IrGe (Pnma, orthorhombic) by DFT-r2SCAN → E_form -0.34 eV/atom [expt.: formation enthalpy -66.2 kJ/mol (by direct synthesis calorimetry)]
AsI3 (arsenic triiodide) (R-3, rhombohedral), r2SCAN+rVV10 optimized structure by RPA → E_form -0.19 eV/atom [expt.: formation enthalpy -13.6 kcal/mol, or -0.147 eV/atom (298 K)]